Calculated properties

Within DFT (r2SCAN), orthorhombic intermetallic MoAg [Amm2] is found to have a lattice constant a of 4.101 Å, a lattice constant b of 7.842 Å, a lattice constant c of 8.279 Å, a density of 10.17 g/cm³ and a mean distance to the nearest neighbour of 2.659 Å.

orthorhombic AlInPSb [P222₁] was studied in hybrid DFT (HSE06), where its lattice constant a equals 6.015 Å, its lattice constant b equals 6.023 Å, its lattice constant c equals 6.000 Å, its density equals 4.500 g/cm³, its mean distance to the nearest neighbour equals 2.528 Å and its mean distance from In to its 4 nearest neighbours equals 2.679 Å.

orthorhombic ZnGeO₃ [Amm2] ([010] axis strained uniaxially by +1.6%) was studied in DFT (r2SCAN), where its lattice constant a equals 2.999 Å, its lattice constant b equals 5.656 Å, its lattice constant c equals 8.401 Å, its density equals 4.335 g/cm³, its mean distance to the nearest neighbour equals 1.802 Å and its shortest distance from Ge to its first shell of neighbours equals 1.728 Å.

gamma-TiCu [P4/nmm] was studied in DFT (r2SCAN), where its lattice constant a equals 3.102 Å, its lattice constant c equals 5.862 Å, its density equals 6.560 g/cm³, its mean distance to the nearest neighbour equals 2.581 Å, its shortest distance from Cu to its first shell of neighbours equals 2.539 Å and its longest distance from Cu to its first shell of neighbours equals 2.715 Å. As measured, it has a = 3.108 Å (B11). As measured, TiCu (amorphous) has a density of 6.25 g/cm³.

Within DFT (PBEsol), tetragonal intermetallic Rh₅Co [P4/mmm] (pressurized to 3 GPa) is found to have a lattice constant a of 2.650 Å, a lattice constant c of 11.02 Å, a density of 12.31 g/cm³, a mean distance to the nearest neighbour of 2.597 Å, a shortest distance from Co to its first shell of neighbours of 2.543 Å and a longest distance from Co to its first shell of neighbours of 2.650 Å.

Within DFT (r2SCAN), tetragonal hafnium tin oxide (Hf₃SnO₈) [I4̄2m] (+2.4% equibiaxial strain in (001)) is found to have a lattice constant a of 5.187 Å, a lattice constant c of 10.36 Å, a density of 9.323 g/cm³, a mean distance to the nearest neighbour of 2.055 Å, a shortest distance from Hf to its first shell of neighbours of 2.088 Å and a strain normal to the (001) plane of -1.280 %.

tetragonal lanthanum rhodium phosphide (LaRhP) [I4₁md] ([110] axis strained uniaxially by -2.4%) was studied in DFT (r2SCAN), where its lattice constant a equals 4.110 Å, its lattice constant c equals 14.49 Å, its density equals 7.407 g/cm³, its mean distance to the nearest neighbour equals 2.620 Å, its shortest distance from P to its first shell of neighbours equals 2.387 Å and its longest distance from P to its first shell of neighbours equals 2.408 Å. Measurements on unstrained LaRhP (I41md) find a = 4.185 Å.

NbN [I41md] (+2.4% biaxial strain in the (001) plane) was studied in DFT (r2SCAN), where its lattice constant a equals 2.974 Å, its lattice constant c equals 10.20 Å, its density equals 7.872 g/cm³, its mean distance to the nearest neighbour equals 2.262 Å, its shortest distance from Nb to its first shell of neighbours equals 2.262 Å and its longest distance from Nb to its first shell of neighbours equals 2.272 Å. Experimentally, unstrained NbN (B1 (NaCl), Fm-3m) has a density of 8.43 g/cm³.

Within DFT (r2SCAN), orthorhombic V₂O₅ [Pmmn] is found to have a lattice constant a of 3.541 Å, a density of 3.386 g/cm³, a mean distance to the nearest neighbour of 1.687 Å and a longest distance from V to its first shell of neighbours of 2.028 Å. Measurements on it find a = 11.51, c = 4.37 Å (single crystal, on the paper's own axes) and a density of 3.357 g/cm³.

Within hybrid DFT (HSE06), tetragonal TiGeO₄ [I4̄m2] (-1% equibiaxial strain in (001)) is found to have a lattice constant a of 3.655 Å, a lattice constant c of 9.728 Å, a density of 4.714 g/cm³, a mean distance to the nearest neighbour of 1.887 Å, a shortest distance from Ge to its first shell of neighbours of 1.875 Å and a longest distance from Ge to its first shell of neighbours of 1.896 Å.

Within hybrid DFT (HSE06), SrLuCuSe3 [Cmcm] is found to have a lattice constant a of 4.061 Å, a lattice constant b of 13.54 Å, a lattice constant c of 10.47 Å, a density of 6.496 g/cm³, a mean distance to the nearest neighbour of 2.631 Å and a mean distance from Se to its nearest neighbour of 2.466 Å. Experimentally, it has a = 4.05, b = 13.457, c = 10.402 Å (on the paper's own axes).

tetragonal intermetallic BaAuIn₃ [I4mm] (+1% equibiaxial strain in (110)) was studied in DFT (r2SCAN), where its lattice constant a equals 4.815 Å, its lattice constant c equals 12.17 Å, its density equals 7.995 g/cm³, its mean distance to the nearest neighbour equals 2.964 Å, its shortest distance from Ba to its first shell of neighbours equals 3.621 Å and its longest distance from Ba to its first shell of neighbours equals 3.959 Å.